Computed values

Crystal  Space group  Case  Theory  Remark  Result  observed
Ga7P3As3Sb  Imm2  -  r2SCAN  -  electron effective mass 0.09 m_0  -
α-PbO2  Pbcn  -1.6% uniaxial strain along [100]  r2SCAN  -  unit-cell parameter a 4.977 Å; b 6.006 Å; lattice parameter c 5.525 Å; mass per unit volume 9.620 g/cc; mean distance to the closest neighbouring atom 2.139 Å; d<sub>min</sub>(Pb–first shell) 2.139 Å  PbO2 (Pbcn): a = 4.948, b = 5.951, c = 5.497 Å (diffraction, on the paper's own axes); unstrained PbO2 (α (columbite), Pbcn): density 9.8 g/cm³ (X-ray)
NbMo<sub>2</sub>C<sub>2</sub>  R-3m  -  PBEsol  -  lowest zone-centre optic mode frequency (negative when imaginary) 115.3 cm^-1  -
SrCrO<sub>2</sub>  P4/mmm  +2% biaxial strain parallel to (100)  r2SCAN  -  total magnetic moment per atom 0.00 μB/atom  -
ZnAlAsSe  R3m  -  r2SCAN  -  electron effective mass 0.14 m_0  -
Ag<sub>3</sub>Au<sub>5</sub>Al<sub>6</sub>  Amm2  under 7.5 GPa  EAM (force field)  -  atomic volume 16.3 Å^3/atom  -
KAlSiO4  I-4  -1% biaxial strain in the (001) plane  mBEEF  -  electron effective mass 0.54 m_0  -
Cd<sub>5</sub>Hg<sub>2</sub>S<sub>6</sub>Se  R3m  -  Stillinger-Weber (force field)  without LO-TO splitting  highest phonon wavenumber at q = 0 (without LO–TO splitting) 378 cm^-1  -